Calculated properties

PbSnSi4CGe5 in R3, #146, +2.4% (0001) biaxial strain, out-of-plane dimension fixed
functional: DFT-r2SCAN
density of states N(E) averaged over approximately EF ± 0.4 eV: 0.119 states/eV per atom
strain energy per atom: 12.77 meV/atom
average in-plane stress (tensile positive): 3.952 GPa

Mo13Nb3 in Amm2, #38
functional: N12
density of states N(E) averaged over approximately EF ± 0.4 eV: 0.584 states/eV per atom

La3Li2Sn2 in Immm
functional: PET-MAD-S 1.6 (machine-learned potential)
atomic volume: 29 Å3/atom

AlRb3F6 in I4/mmm, #139
functional: DFT-r2SCAN
average electron effective mass: 0.52 m_e

SnAlRu3Y in P6/mmm, #191
functional: MS2
calculated E_gap: 0.0 eV

Nb2MoWPt2Al10 in Fmm2
functional: SCAN+rVV10
calculated E_gap: 0.0 eV

CsRbPb2Br6 in P4/mmm, +2.4% shear strain between [110] and [001]
functional: DFT-r2SCAN
strain energy per atom: 0.321 meV/atom
shearing stress (τ): 0.103 GPa

CrI3 in Pm-3m
functional: optB86b-vdW+U
density of states N(E) averaged over approximately EF ± 0.2 eV: 1.489 states/eV per atom
Fermi-surface average of vF: 2.763 10⁵ m/s
degree of spin polarisation around EF: 11.90 %
highest spin moment of any atom: 4.507 μB
measured: CrI3 (R-3): ordered moment 3 μB (for Cr, 4 K, neutron powder diffraction)

Zr3Ti3Sn2Ga in P-62m
functional: DFT-HSE06
density of states N(E) averaged over approximately EF ± 0.2 eV: 0.530 states/eV per atom

C5N4 in R3c, #161
functional: r²SCAN+D3(BJ)
remark: doubtful
orientationally averaged effective hole mass (harmonic average): 2.914 m_e

SbSO in I4/mmm, on the lattice of BiSO
functional: DFT (LDA)
density of states N(E) averaged over approximately EF ± 0.2 eV: 0.165 states/eV per atom

MoLa2MgO6 in R-3, #148
functional: PET-OMat-S (machine-learned potential)
atomic volume: 13 Å3/atom

Ir2FeHf3 in P4/mmm, #123
functional: DFT (LDA)
degree of spin polarisation around EF: 13.53 %
highest spin moment of any atom: 0.990 μB

LaAsS4 in I41/a, #88
functional: DFT-r2SCAN
atomic volume: 24 Å3/atom

In2NaAgSe4 in I-42m, #121
functional: DFT-HSE06
calculated E_gap: 1.4 eV

C8H16N2O8S2 in P-1, #2, [001] axis strained uniaxially by -1.5%
functional: HSE06+BSE
exciton binding energy (lowest direct state): 2.893 eV

cubic TiS2, -1% biaxial strain parallel to (110)
functional: r²SCAN-L
strain energy per atom: 1.740 meV/atom
average in-plane stress (tensile positive): -1.186 GPa

Sn4Ni2Pt in R-3m, #166
functional: optB88-vdW
remark: doubtful: it includes the strain energy of another functional's geometry
heat of formation: -0.2 eV per atom

CrBaPO6 in P312, #149, cell parameters taken from BaMoPO6
functional: DFT-HSE06
total magnetic moment per atom: 0.1 μ_B/atom

GeCl2F in I4/mmm, #139
functional: DFT-HSE06
calculated E_gap: 2.1 eV

HgCuAgGeSe4 in Ama2, #40, [100] axis strained uniaxially by -2.4%
functional: WC
density of states N(E) averaged over approximately EF ± 0.4 eV: 0.381 states/eV per atom

YbBi2O4I in P4/mmm
functional: DFT-r2SCAN
isotropic shear modulus μ (Hill approximation): 26.98 GPa
E_VRH: 68.26 GPa
second-order elastic constant C11: 129.3 GPa
second-order elastic constant C12: 82.47 GPa
second-order elastic constant C13: 21.07 GPa
second-order elastic constant C33: 39.29 GPa

Mo2Co2Al in Immm
functional: DFT (LDA)
atomic volume: 13 Å3/atom

C20Br14N4 in P-1, #2, at 3 GPa
functional: r²SCAN+D3(BJ)
atomic volume: 17 Å3/atom